Calculated properties

formula  space group  system  functional  calculated direct band gap [eV]  lab value
SnGeSb4Te8  P2/m, #10  2D form, 1L  optB86b-vdW  0.785  -
ZrSSe  P-3m1, #164  2D form, 1L  DFT-PBE  1.165  -
3R-MoTe2  R3m  sheet, 1 layer  DFT-r2SCAN  1.177  bulk MoTe2 (P63/mmc): smallest direct gap = 1.06 eV (spectroscopic ellipsometry)
antifluorite SnMg2(111) surface  Fm-3m, #225  7.9 Å thick layer  DFT-r2SCAN  1.597  bulk SnMg2 (Fm-3m): smallest direct gap = 1.2 eV
Cd2ZnTe3  Imm2  (100) surface, 8.9 Å film  DFT-PBEsol  1.541  -
anatase (TiO2)  -  (100)-oriented surface, 7.5 Å thick layer  DFT-PBEsol  2.797  bulk TiO2 (anatase, I41/amd): smallest direct gap = 3.98 eV (experiment quoted from earlier work)
InS  C2/m, #12  2D form, thickness of 2 layers  PBE+D3(BJ)  2.067  bulk InS (β, orthorhombic): smallest direct gap = 2.58 eV
WSSe  Cm, #8  2D form, 1L  optB88-vdW  1.710  WSSe (alloy, P63/mmc): optical gap = 1.77 eV (1 layer, micro-photoluminescence peak)
NaLuSSe  I4_1md, #109  -  HSE06@PBE  2.915  -
monoclinic ZrO2(010) surface  -  7.9 Å thick layer  DFT (LDA)  2.169  bulk ZrO2 (monoclinic, P21/c): smallest direct gap = 5.3 eV (electron energy loss spectroscopy)
AlScN2(100) surface  C2/m, #12  6.6 Å thick layer  GLLB-SC  2.964  -
rhombohedral Al4C3  R-3m, #166  -  DFT-HSE06  2.938  -
GaInTe2  P6_3mc, #186  -  HSE03  0.768  -
Al2O3  -  (0001) thin film, film thickness ~9 Å  DFT-HSE06  6.493  -
h-MgO  P63/mmc  (11-20) surface, 8.7 Å film  DFT-PBE  3.075  bulk MgO (Fm-3m): band gap = 7.8 eV (direct)
galena (PbS)  Fm-3m  -  DFT-PBEsol  0.391  smallest direct gap = 0.41 eV (rocksalt, 300 K)
3R-MoSe2  -  -  DFT-PBE  1.543  MoSe2 (P63/mmc): smallest direct gap = 1.55 eV (single crystal, 300 K, A exciton transition energy, exciton binding not added, piezoreflectance)
WZ InP(11-20) surface  -  6.3 Å thick layer  DFT-r2SCAN  1.828  InP (P63mc): band gap = 1.42 eV (nanostructure, 300 K, photoluminescence)
Al5P2As3  I-4m2  (100) surface, 4.0 Å film  WC  2.137  -
Li2HfF6  P-31m  (10-10) surface, 17.2 Å film  DFT-PBE  7.639  -
ε-GaTe  -  2D form, thickness of 2 layers  rev-vdW-DF2  1.159  GaTe (P63/mmc): smallest direct gap = 1.45 eV (film, optical transmission)
CdPSe3  R-3, #148  2D form, thickness of 2 layers  rev-vdW-DF2  1.378  -
SnO  Pmn2_1, #31  2D form, thickness of 2 layers  DFT (LDA)  2.389  bulk SnO (P4/nmm): smallest direct gap = 2.27 eV
Mg4Se3Te  Cm, #8  -  DFT-HSE06  2.911  -